| formula | symmetry | system | functional | remark | result | measured |
|---|---|---|---|---|---|---|
| davemaoite (CaSiO3) | Pm-3m | - | HSE06 | - | formation energy from the elements -2.91 eV atom⁻¹ | CaSiO3 (β, P-1): formation enthalpy -1635.7 kJ/mol (298 K) |
| WPtRhCo | Pma2 | 2/2 superlattice | HISS | - | DOS within ~0.4 eV of EF 0.434 states/eV per atom; spin polarization around the Fermi energy 5.68 %; largest local spin magnetic moment μ_spin 2.197 Bohr magnetons | - |
| HfZrTi2Te8 | P2/m | 1/1 superlattice | rev-vdW-DF2 | - | volume 28.1 A^3/atom | - |
| MgSiAsP | I212121 | 1/1 superlattice | SCAN+rVV10 | - | volume 21.8 A^3/atom | - |
| LiCuGeSe3 | P1 | 1 + 1 superlattice | PET-OMAD-S (machine-learned potential) | - | bulk elastic modulus 47 GPa | - |
| W2SiGe3 | Amm2 | - | HSE06 | - | Debye temperature ΘD from the average sound velocity 525.5 K | - |
| FeCo2Ir2ZnGa2 | P4mm | 1/1 superlattice | SevenNet-l3i5 (machine-learned potential) | - | formation energy from the elements -0.23 eV atom⁻¹ | - |
| Ni3Pd3Cd2 | P-6m2 | 1/1 superlattice | MACE-MPA-0 (machine-learned potential) | - | bulk elastic modulus 112 GPa | - |
| VPd2Pt2 | P4/m | 1 + 1 superlattice | r2SCAN | - | volume 14.6 A^3/atom | - |
| La2Lu2Si2O | I4/mmm | - | HSE06 | - | theoretical VBM–CBM gap 0.00 eV | - |
| CdSiAsP | P-4 | 2/2 superlattice | vdW-DF-C09 | - | theoretical VBM–CBM gap 1.32 eV | - |
| SrCaMg2Cu4 | P4/mmm | 1/1 superlattice | PET-OMat-S (machine-learned potential) | - | bulk elastic modulus 46 GPa | - |
| Mg4NiPdAl2 | P-6m2 | 3/3 superlattice | r2SCAN | - | formation energy from the elements -0.36 eV atom⁻¹ | - |
| TiTcNiAl | F-43m | - | HSE06 | doubtful: it includes the strain energy of another functional's geometry | formation energy from the elements -0.68 eV atom⁻¹ | - |
| ScInTe2 | P-6m2 | 2/2 superlattice | PET-OMat-S (machine-learned potential) | - | formation energy from the elements -0.80 eV atom⁻¹ | - |
| CeAgGe | P63mc | - | PBEsol+SOC | - | largest local spin magnetic moment μ_spin 0.778 Bohr magnetons; largest absolute orbital contribution to an atom's magnetic moment 0.571 Bohr magnetons | ordered moment 1.6 μB (for Ce, neutron powder diffraction) |
| Cs2LaScCd2S6 | C2/m | 1 + 1 superlattice | PET-OMat-S (machine-learned potential) | - | bulk elastic modulus 24 GPa | - |
| Mo3Rh | Pm-3n | - | PBEsol+DMFT | - | largest persistent d-electron local moment in the paramagnet 0.151 Bohr magnetons; maximum instantaneous local moment of a d shell 1.780 Bohr magnetons; effective mass enhancement 1.171 | - |
| AlB2-type NbB2 | P6/mmm | - | r2SCAN | - | bulk elastic modulus 296 GPa | - |
| AlB2-type LuB2 | - | - | r2SCAN | - | ρ 9.791 g/cm^3; average nearest-neighbor distance ⟨dNN⟩ 2.118 Å; unit-cell edge length a 3.231 Å; c lattice constant 3.687 Å; mean separation ⟨d⟩ between lutetium and its 12 closest neighbors 2.623 Å | density 9.656 g/cm³ (X-ray density), a = 3.246, c = 3.704 Å (hexagonal) |
| AgPtB | P-6m2 | 2/2 superlattice | PET-OMat-S (machine-learned potential) | - | Debye temperature ΘD from the average sound velocity 210.6 K | - |
| Pb2CdSnSe2S2 | Pm | 1/1 superlattice | PBEsol | - | volume 24.9 A^3/atom | - |
| Zr2Si | P4/nmm | - | r2SCAN | - | ρ 5.938 g/cm^3; average nearest-neighbor distance ⟨dNN⟩ 2.782 Å; unit-cell edge length a 3.922 Å; c lattice constant 7.656 Å; mean separation ⟨d⟩ between zirconium and its 5 closest neighbors 2.817 Å | Zr2Si (C16, I4/mcm): density 6 g/cm³ |
| CrHfC2 | I41/amd | - | PBEsol | - | ρ 10.16 g/cm^3; average nearest-neighbor distance ⟨dNN⟩ 2.102 Å; unit-cell edge length a 4.389 Å; c lattice constant 8.636 Å; mean separation ⟨d⟩ between carbon and its 6 closest neighbors 2.184 Å | - |